Computed values

Formula  Space group  Case  Functional  Remark  Calculated energy band gap [eV]  measured
EuKSiS4  P21  on the r2SCAN structure  HSE06 hybrid DFT  -  0.99  band gap 1.72 eV
Ga3SmK3B12S12I  P6322  -  DFT (PBEsol)  4f levels left out  2.50  optical gap 2.35 eV (diffuse reflectance)
SbTeI (antimony telluroiodide)  C2/m  on the r2SCAN+rVV10 structure  CAM-B3LYP  -  3.54  SbTeI (phase not stated): optical gap 1.25 eV (along c, E parallel to c)
bütschliite K2CaC2O6  -  -  r2SCANh  -  6.05  -
SrB6  Pm-3m  -  r2SCANh  -  0.45  band gap 1.0 eV (cubic hexaboride (CaB6 type), 20 K, ARPES)
pyrite-type NiS2  Pa-3  on the r2SCAN structure  G₀W₀@r2SCAN+U  -  2.40  band gap 0.3 eV (pyrite)
Pb2NbO2(SeO3)2Cl  P21  -  r2SCAN meta-GGA  -  2.77  Pb2NbO2(SeO3)2Cl (monoclinic): band gap 3.67 eV
cubic cesium tin trichloride  -  on the r2SCAN+rVV10 structure  mTASK  -  1.58  band gap 2.83 eV (cubic perovskite, powder, 300 K, UV-visible diffuse reflectance)
TiCu3LiS4  P-43m  on the r2SCAN structure  LAK  -  1.80  band gap 2.23 eV (powder, diffuse reflectance)
rock-salt MgS  Fm-3m  -  HSEsol  -  3.79  -
Os2Si3 (osmium sesquisilicide)  Pbcn  -  HSEsol  -  1.46  band gap 2.3 eV (direct, approximate)
cubic perovskite rubidium calcium fluoride  -  -  HSE06 hybrid DFT  -  8.57  band gap 10.8 eV (perovskite, impurity luminescence excitation spectrum)